Calculated properties

Crystal & Space group & Case & experiment & Theory & Result \\
\hline
BeZn2Se3 & Immm & - & - & PBEsol & calculated density 6.105 g/cc; average nearest-neighbor distance 2.527 angstrom; a-axis lattice constant 3.607 angstrom; b lattice parameter 5.171 angstrom; unit-cell parameter c 10.99 angstrom; average Be-site bond length (6 nearest neighbors) 2.507 angstrom \\
GaIn$_{3}$N$_{4}$ & P6$_{3}$mc & - & - & PBEsol & calculated density 6.795 g/cc; average nearest-neighbor distance 2.024 angstrom; a-axis lattice constant 6.892 angstrom; unit-cell parameter c 5.587 angstrom; minimum distance from Ga to any other atom 1.942 angstrom \\
Ba2SrSn3O9 & P4/mmm & - & - & PBE & calculated density 6.666 g/cc; average nearest-neighbor distance 2.241 angstrom; a-axis lattice constant 4.153 angstrom; unit-cell parameter c 12.46 angstrom; average first-shell bond length around the Sn site 2.074 angstrom \\
ZrWS4 & P2/m & - & - & rVV10 & calculated density 5.477 g/cc; average nearest-neighbor distance 2.487 angstrom; a-axis lattice constant 5.877 angstrom; b lattice parameter 3.459 angstrom; unit-cell parameter c 6.014 angstrom; β angle of the conventional unit cell 90.23 degrees \\
Hf$_{2}$GeO$_{6}$ & P$\bar{3}$m1 & - & - & r²SCAN & calculated density 9.590 g/cc; average nearest-neighbor distance 2.088 angstrom; a-axis lattice constant 3.517 angstrom; unit-cell parameter c 8.495 angstrom; average Ge-site bond length (8 nearest neighbors) 2.085 angstrom \\
NbSi$_{4}$CGe$_{4}$ & R3m & - & - & rev-vdW-DF2 & calculated density 4.333 g/cc; average nearest-neighbor distance 2.269 angstrom; a-axis lattice constant 3.800 angstrom; unit-cell parameter c 46.68 angstrom; average first-shell bond length around the Nb site 1.984 angstrom \\
CsCl-type HgCa & Pm$\bar{3}$m & - & a = 3.75 Å (cubic) & PBEsol & calculated density 7.757 g/cc; average nearest-neighbor distance 3.223 angstrom; a-axis lattice constant 3.721 angstrom; average Ca-site bond length (8 nearest neighbors) 3.223 angstrom \\
Ti$_{3}$ZrO$_{8}$ & P2 & at 15 GPa & - & PBEsol & calculated density 5.321 g/cc; average nearest-neighbor distance 1.887 angstrom; shortest Zr–X distance (X in the first shell) 2.053 angstrom; longest Zr bond length in the first coordination shell 2.151 angstrom; change in cell volume -11.52 % \\
Ga$_{3}$InO$_{6}$ & R$\bar{3}$ & R-3 order with 50% unlike pairs & - & PBE & calculated density 6.444 g/cc; average nearest-neighbor distance 1.980 angstrom; a-axis lattice constant 5.187 angstrom; unit-cell parameter c 27.87 angstrom \\
Cu2PdSn & F-43m & - & - & PBEsol & calculated density 10.02 g/cc; average nearest-neighbor distance 2.666 angstrom; a-axis lattice constant 6.158 angstrom; average Pd-site bond length (8 nearest neighbors) 2.666 angstrom \\
ScBN$_{2}$ & Pmmn & - & - & rev-vdW-DF2 & calculated density 3.627 g/cc; average nearest-neighbor distance 1.661 angstrom; a-axis lattice constant 2.833 angstrom; b lattice parameter 4.713 angstrom; unit-cell parameter c 5.745 angstrom; average first-shell bond length around the Sc site 2.056 angstrom \\
OsIrLi$_{2}$O$_{6}$ & R$\bar{3}$ & - & - & PBE & calculated density 8.130 g/cc; average nearest-neighbor distance 1.922 angstrom; a-axis lattice constant 5.126 angstrom; unit-cell parameter c 13.26 angstrom; average Os-site bond length (6 nearest neighbors) 1.936 angstrom \\
NbAlN2 & P3m1 & - & - & PBE & calculated density 5.064 g/cc; average nearest-neighbor distance 1.954 angstrom; a-axis lattice constant 3.162 angstrom; unit-cell parameter c 5.602 angstrom; average Nb-site bond length (4 nearest neighbors) 2.089 angstrom \\
spinel Co$_{3}$O$_{4}$ & - & - & density 6.07 g/cm³ (spinel), a = 8.08 Å (spinel) & PBEsol & calculated density 6.313 g/cc; average nearest-neighbor distance 1.897 angstrom; a-axis lattice constant 7.972 angstrom; average Co-site bond length (4 nearest neighbors) 1.899 angstrom \\
HfTiS4 & I41/amd & - & - & PBEsol & calculated density 4.549 g/cc; average nearest-neighbor distance 2.270 angstrom; a-axis lattice constant 8.394 angstrom; unit-cell parameter c 7.348 angstrom; average first-shell bond length around the S site 2.210 angstrom \\
HgBr & I4/mmm & - & density 7.51 g/cm³, a = 4.65, c = 11.1 Å & r2SCAN+D3(BJ) & calculated density 7.663 g/cc; average nearest-neighbor distance 2.589 angstrom; a-axis lattice constant 4.640 angstrom; unit-cell parameter c 11.29 angstrom; average first-shell bond length around the Br site 2.589 angstrom \\
Zr$_{3}$CN$_{2}$ & P$\bar{3}$m1 & - & - & r²SCAN & calculated density 6.986 g/cc; average nearest-neighbor distance 2.297 angstrom \\
AlYIn$_{2}$N$_{4}$ & Pm & - & - & PBEsol & calculated density 5.683 g/cc; average nearest-neighbor distance 2.036 angstrom; a-axis lattice constant 5.944 angstrom; b lattice parameter 3.454 angstrom; unit-cell parameter c 6.078 angstrom; β angle of the conventional unit cell 109.9 degrees \\
cubic FeBaO$_{3}$ & - & spins alternating (111) planes & FeBaO3 (perovskite type): density 6.303 g/cm³ (X-ray cell volume) & PBEsol & calculated density 6.679 g/cc; average nearest-neighbor distance 2.119 angstrom \\
Mg4Se3Te & P3m1 & - & - & PBEsol & calculated density 3.447 g/cc; average nearest-neighbor distance 2.595 angstrom; a-axis lattice constant 4.304 angstrom; unit-cell parameter c 13.87 angstrom; average Mg-site bond length (4 nearest neighbors) 2.627 angstrom \\
NiPt$_{2}$Fe$_{2}$ & I4mm & - & - & PBEsol & calculated density 14.61 g/cc; average nearest-neighbor distance 2.479 angstrom; a-axis lattice constant 2.793 angstrom; unit-cell parameter c 16.33 angstrom; average Pt-site bond length (14 nearest neighbors) 2.829 angstrom \\
diamond-cubic Ge & Fd-3m & - & density 5.36 g/cm³ (diamond, 293 K), a = 5.658 Å (diamond, table headed low temperature) & PBE & calculated density 5.045 g/cc; average nearest-neighbor distance 2.495 angstrom; a-axis lattice constant 5.761 angstrom; average Ge-site bond length (4 nearest neighbors) 2.495 angstrom \\
Sn$_{3}$HfSe$_{8}$ & Cmmm & - & - & PBEsol & calculated density 6.405 g/cc; average nearest-neighbor distance 2.786 angstrom; a-axis lattice constant 10.35 angstrom; b lattice parameter 11.22 angstrom; unit-cell parameter c 5.207 angstrom; average Sn-site bond length (8 nearest neighbors) 2.996 angstrom \\
Au$_{4}$GeSiSb$_{4}$ & Amm2 & - & - & PBEsol & calculated density 9.935 g/cc; average nearest-neighbor distance 2.604 angstrom; a-axis lattice constant 12.66 angstrom; b lattice parameter 3.119 angstrom; unit-cell parameter c 11.64 angstrom; average Ge-site bond length (9 nearest neighbors) 2.859 angstrom \\
GaInSe$_{2}$Te & P3m1 & - & - & r2SCAN+D3(BJ) & calculated density 6.144 g/cc; average nearest-neighbor distance 2.706 angstrom; a-axis lattice constant 3.915 angstrom; unit-cell parameter c 28.72 angstrom; average In-site bond length (6 nearest neighbors) 2.811 angstrom \\
AlGaP$_{2}$ & Pmm2 & - & - & PBEsol & calculated density 3.246 g/cc; average nearest-neighbor distance 2.361 angstrom \\
GaB$_{7}$N$_{6}$P$_{2}$ & Cm & - & - & PBE+D3(BJ) & calculated density 2.841 g/cc; average nearest-neighbor distance 1.542 angstrom; a-axis lattice constant 28.01 angstrom; b lattice parameter 2.630 angstrom; unit-cell parameter c 4.632 angstrom; β angle of the conventional unit cell 93.43 degrees \\
Al$_{3}$P$_{2}$As & I$\bar{4}$m2 & - & - & PBEsol & calculated density 2.837 g/cc; average nearest-neighbor distance 2.389 angstrom; a-axis lattice constant 3.918 angstrom; unit-cell parameter c 16.61 angstrom; average Al-site bond length (4 nearest neighbors) 2.399 angstrom \\
Ru$_{2}$Mg & Fd$\bar{3}$m & - & - & PBEsol & calculated density 8.044 g/cc; average nearest-neighbor distance 2.694 angstrom; a-axis lattice constant 7.205 angstrom; average Ru-site bond length (6 nearest neighbors) 2.547 angstrom \\
Heusler FeCo2Ge & Fm-3m & - & a = 5.743 Å & PBEsol & calculated density 8.998 g/cc; average nearest-neighbor distance 2.453 angstrom; a-axis lattice constant 5.666 angstrom; average Ge-site bond length (8 nearest neighbors) 2.453 angstrom \\
Co$_{2}$RhIr & P3m1 & - & - & PBEsol & calculated density 13.92 g/cc; average nearest-neighbor distance 2.484 angstrom; a-axis lattice constant 2.629 angstrom; unit-cell parameter c 8.234 angstrom; average Ir-site bond length (12 nearest neighbors) 2.631 angstrom \\
Ni4Au5Sn3 & P3m1 & - & - & PBEsol & calculated density 13.65 g/cc; average nearest-neighbor distance 2.630 angstrom; a-axis lattice constant 4.345 angstrom; unit-cell parameter c 11.73 angstrom; average first-shell bond length around the Au site 2.942 angstrom \\